Computed values

Task: estimate the HSE06 hybrid DFT result for ordered In0.25Ga0.25Al0.5Sb0.5As0.5 (No. 8).
Answer: calculated band gap 0.90 eV

When unstrained Pb3O4 (red lead, P42/mbc) is measured, the band gap is 2.14 eV.
Q: What does DFT-LDA give for Pb$_3$O$_4$ (Pbam) (uniaxially strained by +4.5% along [010], zero transverse strain)?
A: The calculated band gap is 0.96 eV.

Q: What does DFT (PBEsol) give for PbCd3TeSSe2 (No. 8)?
A: The calculated band gap is 1.20 eV.

Q: What does r2SCAN50 give for Na$_2$LaScSeS$_3$ (Pm) (biaxially strained by +2% in the (010) plane)?
A: The calculated band gap is 5.31 eV.

Experimentally, GaAl2N3 (alloy, P63mc) has a band gap of 4.87 eV (film, optical transmittance and reflectance).
Q: What does GLLB-SC give for GaAl$_2$N$_3$ (P3m1) (-3% axial strain in the [0001] direction)?
A: The calculated band gap is 5.02 eV.

Task: estimate the DD-r2SCANH result for Rb$_2$TlPO$_4$ (Imm2) (cell parameters taken from K$_2$TlPO$_4$).
Answer: calculated band gap 6.64 eV

Task: estimate the SCAN result for GaAl4N5 (Immm) (at 9 GPa).
Answer: calculated band gap 3.97 eV

Task: estimate the HSE06 hybrid DFT result for Zn$_3$Se$_2$O (Cmc2$_1$).
Answer: calculated band gap 2.14 eV

Q: What does LDA (VWN) give for AsSeCl (P2$_1$/m)?
A: The calculated band gap is 0.89 eV.

Task: estimate the optB86b-vdW result for Na3Mg2BiO6 (C2/m).
Answer: calculated band gap 1.88 eV

Q: What does BLYP give for Hf3Fe2Ni (P4/mmm) (+3% uniaxial strain along [100])?
A: The calculated band gap is 0.00 eV.

Task: estimate the PBE0-1/3 result for CaO$_2$ (Immm).
Answer: calculated band gap 5.78 eV

Q: What does r2SCAN meta-GGA give for LuPd2Ag (P4/mmm) (on the lattice of ScPd2Ag)?
A: The calculated band gap is 0.00 eV.

Task: estimate the HSE06 hybrid DFT result for Ti$_4$CN$_3$ (R$\bar{3}$m).
Answer: calculated band gap 0.00 eV

Q: What does OFR2 give for Cd$_2$SnGeP$_4$ (I$\bar{4}$) (biaxially strained by +1.2% in the (100) plane)?
A: The calculated band gap is 0.71 eV.

Task: estimate the rev-vdW-DF2 result for HfZr$_2$GeO$_8$ (P$\bar{4}$2m).
Answer: calculated band gap 3.85 eV